Simulation summary

crystal & system & experimental value & theory & V/N [Å³/atom] \\
\hline
orthorhombic CaGeO3 perovskite & - & volume 10.32 Å³/atom (diffraction) & DFT-LDA & 10.1 \\
wurtzite CdTe & (0001) biaxial strain, ε = -0.8% & unstrained CdTe (F-43m): volume 34.01 Å³/atom (diffraction) & r2SCAN+rVV10 & 34.4 \\